Simulation summary

Ga4PAs3 (P-4m2), S substituting for P, 1 in 4 | HLE16 | theoretical largest energy gap near the Fermi level 0.905 eV | theoretical highest occupied to lowest unoccupied eigenvalue gap 0.000 eV [measured: Ga4PAs3 (alloy, F-43m): band gap 1.72 eV (film, photoluminescence)]
LuGaB2O6 (R-3), N dopant on an O site (N_O), 8.33% N | DFT (PBEsol) | theoretical highest occupied to lowest unoccupied eigenvalue gap 0.931 eV
B5N4As (Imm2), Ge dopant on a B site (Ge_B) (next to 3 N), 1 in 25 | DFT (PBEsol) | energy of substitution 5.1 eV
Sr3MgCd3La (I4/mmm) | vdW-DF-cx (remark: doubtful: it includes the strain energy of another functional's geometry) | ΔH_mix relative to Sr3Mg4La (P4/mmm) and Sr3Cd4La (P4/mmm) 2.777 meV per atom
AuAg (Pmma), (001) surface, 20.0 Å film | OFR2 | theoretical band gap 0.0 eV
Nb2CN (P-6m2), Cl dopant on a C site (Cl_C), 1 in 8 | PET-OMAD-S (machine-learned potential) | energy of substitution 2.6 eV
monoclinic tungsten trioxide (P21/c), Cd dopant on a W site (Cd_W) (site 2 of 2), 1 in 8 | DFT (r2SCAN) (remark: doubtful) | net spin magnetisation per cell 4 μ_B
KCrS2 (R3m), Sn substituting for Cr, 1 in 7 | DFT (PBEsol) | net spin magnetisation per cell 17 μ_B | largest local spin magnetic moment μ_spin 2.758 μ_B
Nb3Mo (Fm-3m) | DFT (r2SCAN) | a 6.513 Å
MgPt6Sn (P4/mmm), neutral Mg vacancy (V_Mg), 32-atom cell | DFT (r2SCAN) | average outward breathing displacement of the defect's nearest neighbours -0.045 Å | maximum host-atom displacement 0.055 Å
Mg4RhPd2Au (R-3m), (11-20) surface, 4.5 Å film | DFT (PBEsol) | work function 3.8 eV
FeCoNiAl (F-43m), neutral antisite Co on the Al sublattice (Co_Al), 32-atom cell | rMS-RPBEl | near-Fermi-level density of states (DOS, window half-width ≈ 0.4 eV) 0.700 states/eV per atom | DOS spin polarization near EF -52.50 % | largest local spin magnetic moment μ_spin 2.981 μ_B
KGdPdO3 (C2/m), (100) surface, 12.5 Å film | hybrid DFT (HSE06) | largest local spin magnetic moment μ_spin 6.925 μ_B
W2B (ditungsten boride) (I4/mcm), (101) surface, 5.4 Å film | DFT (PBEsol) | γ_surf 3.7 J m-2
Rb2Li2PbO4 (C2/m), (010) surface, 6.9 Å film | HISS | theoretical band gap 2.7 eV
orthorhombic lanthanum ytterbium oxide (Pnma), (100) surface, 6.0 Å film | DFT (PBEsol) | work function 4.7 eV